Q: What does r²SCAN+rVV10 give for HfAu in P4/nmm?
A: The cohesive energy is 5.84 eV per atom.

Task: estimate the SCAN result for wurtzite beryllia in P6₃mc (remark: without LO-TO splitting).
Answer: highest zone-center phonon frequency 897 cm-1
Experiment gives BeO (P63mc) a highest zone-centre phonon of 1097 cm⁻¹ (bromellite, Raman).

Task: estimate the HSE06+D3 result for B1 rubidium fluoride (remark: of the electrons alone, at long wavelengths).
Answer: refractive index 1.42 and birefringence 0.000
Experiment gives it a refractive index of 1.398 (at 589.3 nm, immersion method).

Q: What does DFT-PBE give for K₂O₂ (potassium peroxide) in Cmce?
A: The lattice constant a is 6.810 Å, the lattice constant b is 7.064 Å and the lattice constant c is 6.554 Å.
Experiment gives K2O2 (Cmce) a = 6.736, b = 7.001, c = 6.479 Å (diffraction, on the paper's own axes).